Computed values

## SnLa$_{2}$MgO$_{6}$ [R$\bar{3}$], uniaxial strain ∥ [0001]: +1.6%
HSE results
volume per atom: 13 Å³/atom

## RhNaF6 [R-3, no. 148]
LDA results
N(E) within ~0.2 eV of E$_{F}$: 0.864 states/eV per atom
spin polarization near the Fermi level: -99.91 %
max. atomic spin moment m$_{s}$: 1.175 μ_B

## Mg2Hg2ZnS5 [R3m], -1.5% biaxial strain in the (11-20) plane
r²SCAN+rVV10 results
volume per atom: 23 Å³/atom

## AlGaB$_{2}$N$_{4}$ [R3m]
M11-L results
calculated E$_{g}$ (direct): 4.119 eV

## PtSi2 [Pnnm]
GGA-PBEsol results
N(E) within ~0.2 eV of E$_{F}$: 0.329 states/eV per atom
VRH shear modulus G: 71.37 GPa
Young's modulus (Voigt–Reuss–Hill average): 187.3 GPa
Poisson's ratio from the Hill-averaged bulk and shear moduli: 0.312
v$_{L}$ (polycrystal): 5.444 km s⁻¹
v$_{t}$ (polycrystal): 2.844 km s⁻¹

## YVS4 [P-1], at 2 GPa
DD-RSH-CAM results
calculated E$_{gap}$: 2.7 eV

## AgRuMo$_{5}$Ti [Pmm2]
HSE results
N(E) within ~0.2 eV of E$_{F}$: 0.624 states/eV per atom

## HgZnSe2 [R3m]
PET-OMat-S (machine-learned potential) results
lowest Γ-point phonon frequency excluding acoustic modes (imaginary reported as negative): 21.59 1/cm

## TiP [Fm$\bar{3}$m], lattice parameters set to AlP values
TASK results
N(E) within ~0.2 eV of E$_{F}$: 0.659 states/eV per atom
mean carrier speed at the Fermi energy: 5.445 10⁵ m/s

## Ni$_{2}$ZrMg [Fm$\bar{3}$m], +1.5% shear deformation between [001] and [110]
GGA-PBEsol results
N(E) within ~0.2 eV of E$_{F}$: 0.708 states/eV per atom
mean carrier speed at the Fermi energy: 4.560 10⁵ m/s
ΔE vs. the undeformed cell: 0.758 meV/atom
shear stress σ$_{s}$: 1.054 GPa

## MoV$_{2}$P$_{3}$ [R32]
GGA-PBEsol results
v$_{L}$ (polycrystal): 7.953 km s⁻¹
v$_{t}$ (polycrystal): 4.688 km s⁻¹
elastic Debye temperature θ$_{D}$: 651.7 K

## PdLaGe [I4$_{1}$md]
r²SCAN results
volume per atom: 23 Å³/atom

## Rb4TlF5 [I4]
HSE06+BSE results
E$_{b}$^exc of the direct-exciton ground state: 1.647 eV
lowest optically allowed excitonic transition energy: 4.263 eV
index of refraction at 589 nm (excitons included): 1.718

## AuTi$_{3}$N [Pm$\bar{3}$m], under biaxial strain of +2% in the (001) plane
r²SCAN results
theoretical density: 8.255 g cm⁻³
mean NN distance: 2.232 Å
shortest N nearest-neighbour distance: 2.023 Å
longest N bond length in the first coordination shell: 2.099 Å
strain perpendicular to the (001) plane: -1.725 %

## Pb$_{6}$S$_{2}$TeSe$_{3}$ [Cm]
GGA-PBEsol results
remark: doubtful: the gap is so narrow that the bands may be inverted
hole conductivity effective mass (directional harmonic mean): 0.086 m₀

## MgSnP2 [I-42d]
HSE results
calculated E$_{gap}$: 2.1 eV

## AgW$_{5}$ [Cmmm], under biaxial strain of +2% in the (001) plane
HISS results
N(E) within ~0.2 eV of E$_{F}$: 0.563 states/eV per atom
ΔE vs. the undeformed cell: 19.99 meV/atom
average in-plane stress (σ$_{xx}$ + σ$_{yy}$)/2 (tensile > 0): 9.343 GPa

## ZrGeO$_{4}$ [Pmn2$_{1}$]
HISS+SOC results
calculated E$_{g}$ (direct): 4.780 eV

## YP$_{5}$ [P2$_{1}$/m], uniaxial strain ∥ [010]: +0.8%
r²SCAN results
lowest Γ-point phonon frequency excluding acoustic modes (imaginary reported as negative): 103.6 1/cm

## AlAgTaTi [Pmmm]
HSE results
formation energy per atom: 0.0 eV atom⁻¹

## YLiS$_{2}$ [I4$_{1}$/amd], under biaxial strain of +0.8% in the (001) plane
r²SCAN results
strain perpendicular to the (001) plane: -0.625 %

## AlGaN$_{2}$ [Pmc2$_{1}$], under biaxial strain of -1% in the (001) plane
LDA results
calculated E$_{g}$ (direct): 3.101 eV

## Ge$_{5}$STe$_{4}$ [R$\bar{3}$m]
r²SCAN results
theoretical density: 5.982 g cm⁻³
mean NN distance: 2.912 Å
unit cell dimension a: 4.150 Å
length of lattice vector c: 50.55 Å
mean Ge-site bond distance (CN = 6): 2.932 Å

## Ba$_{2}$NI [R$\bar{3}$m]
WC results
remark: doubtful: it includes the strain energy of another functional's geometry
formation energy per atom: -1.2 eV atom⁻¹

## CaCdF2Cl2 [P2/m]
LDA results
remark: doubtful: it includes the strain energy of another functional's geometry
alloy formation enthalpy from the R$\bar{3}$m parent compounds CdFCl and CaFCl: -6.451 meV/atom

## RaCd2Sb2 [P-3m1]
SCAN results
volume per atom: 33 Å³/atom

## ScSb$_{2}$Se$_{2}$S$_{2}$Br [C2/m], uniaxial strain ∥ [010]: +2%
rVV10 results
remark: without LO-TO splitting
highest phonon wavenumber at q = 0 (without LO–TO splitting): 271 1/cm

## ScCo2Sn [Fm-3m], at 5 GPa
HISS results
net magnetization: 0.8 Bohr magnetons per atom
expt.: ScCo2Sn (Fm-3m) at ambient pressure: saturation moment per atom 0.255 μB (at 4.2 or 5 K)

## PdBaGe$_{3}$ [I4mm]
LDA results
N(E) within ~0.2 eV of E$_{F}$: 0.367 states/eV per atom

## Li2CdSnTe3Se [Cm]
r²SCAN results
unit cell dimension a: 8.793 Å
unit cell dimension b: 8.952 Å
length of lattice vector c: 7.670 Å
theoretical density: 4.712 g cm⁻³
mean NN distance: 2.637 Å
β (conventional cell): 124.4 deg

## Hg$_{4}$STe$_{3}$ [P3m1]
LDA results
volume per atom: 32 Å³/atom

## SrSiO$_{3}$ [Pm$\bar{3}$m]
GGA-PBEsol results
volume per atom: 10 Å³/atom
expt.: SrSiO3 (C2/c): volume 14.92 Å³/atom (293 K, diffraction)